Simulation summary

orthorhombic Th-Ir-In compound Th₂Ir₂In [Cmmm] was studied in r²SCAN, where its bulk modulus K equals 113 GPa. trigonal scandium hafnium nitride ScHf₂N [P3̄m1] was studied in r²SCAN, where its bulk modulus K equals 133 GPa. Within r²SCAN, monoclinic magnesium tin oxide MgSnO₃ [P2₁/c] is found to have a bulk modulus K of 167 GPa. CsSc9Ir8Pt4Al5Te2 [P3m1] was studied in r²SCAN, where its bulk modulus K equals 95 GPa. Within r²SCAN, orthorhombic Ni₆Ge₃Sb [Amm2] is found to have a bulk modulus K of 164 GPa. trigonal La₂TeO₆ [P321] was studied in r²SCAN, where its bulk modulus K equals 80 GPa. Within r²SCAN+rVV10, triclinic cesium tantalum telluride CsTa₆Te₁₂ [P1̄] is found to have a bulk modulus K of 19 GPa. CuGeO3 [P-1] was studied in r²SCAN+U+rVV10, where its bulk modulus K equals 105 GPa. In experiments on CuGeO3 (Pmma), the bulk modulus is 40 GPa (energy-dispersive synchrotron X-ray diffraction). orthorhombic lanthanum cobalt carbide LaCoC₂ [Amm2] was studied in r²SCAN, where its bulk modulus K equals 155 GPa. Within r²SCAN, monoclinic SrGaAlSiO₆ [P2₁/c] is found to have a bulk modulus K of 145 GPa. trigonal cesium lutetium zinc telluride CsLuZn₂Te₄ [P3̄m1] was studied in r²SCAN+rVV10, where its bulk modulus K equals 39 GPa. Within r²SCAN, tetragonal yttrium hafnium nitride YHfN₂ [P4/mmm] is found to have a bulk modulus K of 222 GPa. Within r²SCAN, V5Ni2Ru [P4/mmm] is found to have a bulk modulus K of 208 GPa. Zr5RuN3 [P4/mmm] was studied in r²SCAN, where its bulk modulus K equals 212 GPa. cubic SnGe₄Si₃ [P4̄3m] was studied in r²SCAN, where its bulk modulus K equals 75 GPa. tetragonal Zn₂PI [I4̄2d] was studied in r²SCAN, where its bulk modulus K equals 44 GPa. Within r²SCAN, hexagonal Na-Pt compound NaPt [P6̄m2] is found to have a bulk modulus K of 103 GPa. rhombohedral potassium yttrium indium nitride KY₄In₂N₃ [R3̄m] was studied in GGA-PBEsol, where its bulk modulus K equals 71 GPa. Within r²SCAN, cubic Zr-Ag-Zn compound Zr₂AgZn [Fm3̄m] is found to have a bulk modulus K of 111 GPa. trigonal Zr₃TaC₃Bi₂ [P3m1] was studied in r²SCAN, where its bulk modulus K equals 66 GPa. Within r²SCAN+rVV10, orthorhombic cadmium beryllium telluride CdBeTe₂ [Pca2₁] is found to have a bulk modulus K of 51 GPa. Within r²SCAN, orthorhombic SrCaMgSi₂O₇ [Cmm2] is found to have a bulk modulus K of 95 GPa. tetragonal scandium bismuth oxide Sc₄Bi₂O [I4/mmm] was studied in r²SCAN+rVV10, where its bulk modulus K equals 82 GPa. Lu3Ni2 [C2/m] was studied in r²SCAN, where its bulk modulus K equals 72 GPa.